{"formula": "CsHgCl3", "sg": "P3221", "xc": "PBE", "total magnetic moment per atom [μ_B/atom]": 0.00}
{"formula": "RuSeS", "sg": "P213", "xc": "r2SCAN", "density [g/cc]": 7.21, "energy relative to competing phases [meV per atom]": 18, "atomization energy per atom [eV/atom]": 4.52}
{"formula": "Li4Co3O7", "sg": "Cm", "xc": "r²SCAN+U", "total magnetic moment per atom [μ_B/atom]": 0.00}
{"formula": "Fe3Zn", "sg": "Pm-3n", "xc": "PBE", "density [g/cc]": 7.92, "energy relative to competing phases [meV per atom]": 118, "atomization energy per atom [eV/atom]": 3.85, "N(E_F) [per eV per atom]": 0.89}
{"formula": "BaSrMn4N4", "sg": "P4/mmm", "xc": "r2SCAN", "enthalpy of formation [eV/atom]": -0.65}
{"formula": "Na6Ru3O10", "sg": "P1", "xc": "r2SCAN", "enthalpy of formation [eV/atom]": -1.51}
{"formula": "BaHgO2", "sg": "R-3m", "xc": "HSE06", "calculated smallest direct band-gap energy E_g,dir [eV]": 3.99}
{"formula": "Cs2KYBr6", "sg": "Fm-3m", "xc": "r²SCAN+rVV10", "mean atomic volume [Å³/atom]": 39.4}
{"formula": "double perovskite Ca3ReO6", "xc": "r2SCAN", "enthalpy of formation [eV/atom]": -2.75}
{"formula": "(H3O)MgF3·6H2O", "sg": "R3", "xc": "G₀W₀@r²SCAN", "lowest direct QP gap from one-shot GW starting from r2SCAN [eV]": 10.45, "E_g,dir − E_g (G0W0 on r2SCAN) [eV]": 0.10}
{"formula": "Tl5YS4", "sg": "P2/m", "xc": "HSE06", "calculated smallest direct band-gap energy E_g,dir [eV]": 1.65}
{"formula": "GaAsO3", "sg": "P6322", "xc": "r²SCAN+rVV10", "bulk modulus [GPa]": 53}
{"formula": "OsI2F4", "sg": "C2/m", "xc": "r2SCAN", "density [g/cc]": 5.46, "atomization energy per atom [eV/atom]": 3.31}
{"formula": "Fe5Pt3", "sg": "Cmmm", "xc": "r2SCAN", "enthalpy of formation [eV/atom]": -0.24}
{"formula": "Cr2TaO6", "sg": "Pbcn", "xc": "r²SCAN+U+rVV10", "highest magnetic moment on any atom [Bohr magnetons]": 2.37, "spontaneous magnetization [T]": 0.63, "magnitude of the spin polarisation P at the Fermi energy [%]": 100, "energy of the lowest non-ferromagnetic order relative to the ferromagnetic state [meV per magnetic atom]": 10}
{"formula": "Na3MoO3F3", "sg": "R3", "xc": "r2SCAN", "mean atomic volume [Å³/atom]": 13.1, "measured": "volume = 13.31 Å³/atom (diffraction)"}
{"formula": "Cd2Mn3O8", "sg": "R-3m", "xc": "PBEsol", "highest magnetic moment on any atom [Bohr magnetons]": 2.42, "spontaneous magnetization [T]": 0.00, "energy of the lowest non-ferromagnetic order relative to the ferromagnetic state [meV per magnetic atom]": -2}
{"formula": "Sr2ScRuO6", "sg": "P21/c", "xc": "r2SCAN", "enthalpy of formation [eV/atom]": -2.78}
{"formula": "Li3AsSe4", "sg": "I-42m", "xc": "r2SCAN", "total magnetic moment per atom [μ_B/atom]": 0.00}
{"formula": "NaReO4", "sg": "I41/amd", "xc": "optB86b-vdW", "total magnetic moment per atom [μ_B/atom]": 0.00}
{"formula": "SrTaF7", "sg": "P21/m", "xc": "r2SCAN", "total magnetic moment per atom [μ_B/atom]": 0.00}
{"formula": "TiNiGe", "sg": "P63mc", "case": "non-spin-polarized", "xc": "r2SCAN", "density [g/cc]": 7.08, "atomization energy per atom [eV/atom]": 5.11, "N(E_F) [per eV per atom]": 0.23, "measured": "TiNiGe (NiTiSi type, Pnma): density = 7.11 g/cm³ (293 K, X-ray density, X-ray diffraction)"}
{"formula": "RbPH2", "sg": "P21/m", "xc": "r2SCAN", "mean atomic volume [Å³/atom]": 22.9}
{"formula": "Mn2CrF6", "sg": "P42/mnm", "xc": "r²SCAN+U", "density [g/cc]": 3.82, "energy relative to competing phases [meV per atom]": 41}